DFT results

[an independent-particle absorption spectrum (r2SCAN, shifted to HSE06's gap)] Ca₄AsCl₅ (R3̄m): birefringence Δn at 589 nm = 0.017, RI at 589 nm = 2.00, computed blueshift of the optical absorption onset from the electronic band gap = 0.00 eV
[DFT (r2SCAN)] TaSi (Cmcm): enthalpy of formation = -0.44 eV per atom
[r2SCAN with independent particles and HSE06's gap, where absorption reaches 1 per μm] Zn₂GeS₄ (I4̄): optical absorption edge taken at α = 1 μm⁻¹ = 3.16 eV
[r2SCAN, of the electrons alone] thallium gallium telluride (I4/mcm): birefringence δ = 0.162, refractive index = 3.427
[r2SCAN+rVV10] Hg5As2I4 (P21): crystal density = 7.35 g/cm^3, formation energy with respect to competing phases = 9 meV per atom, atomisation energy per atom = 1.65 eV per atom
[r2SCAN+rVV10] RbNbOCl₄ (C2): maximum thickness-extensional electromechanical coupling k_t² = 31.8 %, piezoelectric charge coefficient d33 along the direction of its maximum = 23.3 pC/N, piezoelectric coefficient e33 along the direction of its maximum = 1.11 C/m2, maximum e31,f = 0.38 C/m2, maximum piezoelectric voltage constant g33 = 319.4 mV m/N, largest ratio of the squared effective piezoelectric coefficient e31,f to the absolute permittivity = 2.3 GPa
[DFT (r2SCAN)] KCdSb₃O₆ (R3): net magnetic moment μ = 0.00 μB per atom
[DFT (r2SCAN)] CoSn2 (I4/mcm): volume = 18.1 Å^3/atom; vs expt.: volume 18.42 Å³/atom (diffraction)
[DFT (r2SCAN)] Pr₆O₇Se₂ (P31m): static dielectric constant ε0 = 12.9
[Boltzmann transport at a constant relaxation time (r2SCAN's bands fitted to HSE06's, with spin-orbit coupling)] Li₂MgH₄ (Cmmm), temperature: 600, bands: hse06, doping: 21: n-type Seebeck coefficient S (CRTA, n = 10²¹ cm⁻³, T = 600 K) = -80 uV/K, conductivity mass for n-type doping of 10²¹ cm⁻³ at 600 K = 0.72 mₑ, Fermi surface complexity factor at an electron concentration of 10²¹ cm⁻³ and 600 K = 2.7, (S²σ)_max for electron doping (CRTA, τ = 10 fs, T = 600 K) = 23.7 μW/(cm K²), doping-optimised n-type power factor along the most favourable axis at 600 K for a 10 fs scattering time = 27.6 μW/(cm K²), ratio of the maximum n-type power factor along the best axis to the worst-axis power factor at the same carrier concentration and 600 K = 1.5
[r2SCAN+rVV10] hexagonal antiperovskite LiBa₃N: Drude plasma energy (maximum over directions) = 2.70 eV, ratio of the largest to the intermediate principal plasma frequency = 1.0
[r2SCAN+rVV10] CsScPt₄P₂ (P4/mmm): volume = 21.8 Å^3/atom
[DFT (r2SCAN)] lithium calcium silicate (I4̄2m): volume = 10.2 Å^3/atom; vs expt.: volume 10.33 Å³/atom (diffraction)
[hybrid DFT (HSE06)] Tl₄Sn₃Se₅ (P3̄m1): computed electronic band gap = 0.00 eV
[r2SCAN+rVV10] LiYI₄ (P2/m): computed direct gap Eg^dir = 2.44 eV
[DFT (r2SCAN)] Ac2NiPd (Amm2): volume = 26.9 Å^3/atom
[isotropic Eliashberg theory in r2SCAN] B2 ZrRu (Pm-3m): superconducting Tc within the isotropic approximation to Eliashberg theory = 0.0 K
[r2SCAN+rVV10] TaSeCl3 (Cmce): volume = 25.7 Å^3/atom
[DFT (r2SCAN)] Ti₂VAlC₂ (P6₃/mmc): volume = 12.1 Å^3/atom
[DFT (r2SCAN)] barium disulfide (C2/c): crystal density = 3.74 g/cm^3, formation energy with respect to competing phases = -8 meV per atom, atomisation energy per atom = 4.32 eV per atom; vs expt.: density 3.84 g/cm³ (YbS2 type, single crystal, X-ray density, X-ray diffraction)
[r2SCAN, from the optical spectrum] SrMg₃Hg (P4/nmm): Drude plasma energy ħω_p = 4.76 eV
[DFT (r2SCAN)] Ba₃Sc₂O₆ (I4/mmm): net magnetic moment μ = 0.00 μB per atom
[linear response in PBEsol] titanium arsenide (Fm3̄m): electron-phonon mass enhancement parameter λ = 0.74
[r2SCAN+rVV10] WOSBr (C2): enthalpy of formation = -1.29 eV per atom